Computed values

crystal & symmetry & system & theory & remark & result & expt. \\
\hline
1T-SnS2 & - & +0.75% shear strain between [0001] and [11-20] & HSE06+D3 & - & mean nearest-neighbor separation 2.556 Å; shortest Sn–neighbor distance in the first coordination shell 2.556 Å; maximum first-shell bond length around tin 2.558 Å & - \\
VMn3Sn2C2 & P3m1 & on the lattice of VMn3Ga2C2 & PET-OMat-S (machine-learned potential) & - & wavenumber of the lowest-lying optical phonon at the Brillouin zone centre (negative if imaginary) 83.97 cm-1 & - \\
Na3TeO3F3 & #146 & - & r2SCAN+D4 & - & static relative permittivity 6 & - \\
W3Ru & #71 & - & DFT (PBEsol) & - & formation energy 0.2 eV per atom & - \\
BaAg2SiSe4 & #121 & +0.5% biaxial strain in the (001) plane & r2SCAN meta-GGA & without LO-TO splitting & maximum zone-center phonon frequency (no LO-TO splitting) 407 cm-1 & - \\
Ca3S2Te & P-3m1 & -0.75% biaxial strain in the (0001) plane & TASK & - & calculated Eg^dir 3.208 eV & - \\
Ba2LaNbO6 & #12 & - & r2SCAN meta-GGA & - & static relative permittivity 47 & static permittivity 45 (Hakki-Coleman resonator) \\
Ti4RhPd & P4/mmm & - & PET-OMat-S (machine-learned potential) & - & mean atomic volume 16 Å^3/atom & - \\
RbK2ReO4 & #82 & -1.6% biaxial strain in the (001) plane & HSE06 hybrid DFT & - & calculated Eg^dir 3.450 eV; energy difference ΔE with respect to the unstrained lattice 2.097 meV per atom; mean in-plane stress (negative in compression) -1.066 GPa & - \\
FeRuB2 & Imm2 & - & r2SCAN meta-GGA & - & formation energy -0.1 eV per atom & - \\
ZrNi2Si2 & I4/mmm & -1.5% biaxial strain in the (110) plane & HSE06 hybrid DFT & - & wavenumber of the lowest-lying optical phonon at the Brillouin zone centre (negative if imaginary) 168.9 cm-1 & - \\
Ti3Pt4 & #139 & - & r2SCAN-L & - & formation energy -0.8 eV per atom & - \\
IrCu & P4mm & - & BLYP & - & average DOS within approximately ±0.2 eV of the Fermi level 1.079 states/eV per atom & - \\
SnSbTe3 & #11 & - & r2SCAN+rVV10 & - & formation energy -0.2 eV per atom & - \\
NaAlAsH & #186 & +2% uniaxial strain along [11-20] & WC & - & calculated band gap 1.7 eV & - \\
RbLiSnCl6 & #149 & +1.6% biaxial strain in the (0001) plane, other dimensions held & HSE06 hybrid DFT & without LO-TO splitting & maximum zone-center phonon frequency (no LO-TO splitting) 313 cm-1 & - \\
HfZrAu4Cu2Zn4 & #12 & - & r2SCAN+SOC & - & average DOS within approximately ±0.4 eV of the Fermi level 0.457 states/eV per atom & - \\
KLiO & #139 & - & HSE06 hybrid DFT & - & wavenumber of the lowest-lying optical phonon at the Brillouin zone centre (negative if imaginary) 64.86 cm-1 & - \\
AgF2H & #194 & +4.5% shear strain between [1-100] and [0001] & r2SCAN meta-GGA & - & calculated Eg^dir 2.010 eV & - \\
BaPbGa2Al2Se8 & #89 & - & r2SCAN meta-GGA & - & mean atomic volume 28 Å^3/atom & - \\
Mn2CoIn & #216 & - & HISS & not the ground state; doubtful; without LO-TO splitting & maximum zone-center phonon frequency (no LO-TO splitting) 210 cm-1 & - \\
PdAg2Br6 & P-31m & - & PBE0 & - & calculated band gap 1.2 eV & - \\
Nb3Cu2AuZn6 & #65 & - & r2SCAN+SOC & - & formation energy -0.1 eV per atom & - \\
MgHgO2 & #166 & +2% uniaxial strain along [1-100] & DFT-LDA & - & calculated band gap 1.8 eV & - \\
Sr2PdPtSb2 & #7 & - & r2SCAN meta-GGA & - & average of the 3 shortest interatomic distances from the Sb site 2.625 Å & - \\
Nb3Sb & Pm-3n & - & optB86b-vdW & - & average DOS within approximately ±0.2 eV of the Fermi level 0.600 states/eV per atom & - \\
CdZnSe2 & #160 & +1% biaxial strain in the (0001) plane & r2SCAN meta-GGA & - & εzz (z normal to the (0001) plane) -0.731 % & - \\
K4Ca4Bi3As & #107 & - & r2SCAN meta-GGA & - & average electronic part of the relative permittivity 5.947; polarization-averaged long-wavelength refractive index 2.439 & - \\
In2Ga2PSb3 & Cm & at 1.5 GPa & r2SCAN meta-GGA & - & lattice parameter a 14.35 Å; cell length b 4.332 Å; c 7.505 Å; mass density 5.533 g/cc; mean nearest-neighbor separation 2.543 Å; shortest Ga–neighbor distance in the first coordination shell 2.355 Å & - \\
CaSi3Ge & #42 & - & DFT (PBEsol) & - & average DOS within approximately ±0.2 eV of the Fermi level 0.347 states/eV per atom; direction-averaged Drude plasma frequency 6.605 eV; ⟨ρλ⟩ (orientational average) 11.95 10⁻¹⁶ Ω m² & - \\
Sr2Mg2PdPtSi4 & C222 & +1.5% biaxial strain in the (100) plane & DFT (PBEsol) & - & wavenumber of the lowest-lying optical phonon at the Brillouin zone centre (negative if imaginary) 80.72 cm-1 & - \\
ZrAuInSn & #47 & - & LDA+SOC & - & average DOS within approximately ±0.2 eV of the Fermi level 0.428 states/eV per atom; Fermi-surface average of vF 5.730 10⁵ m/s & - \\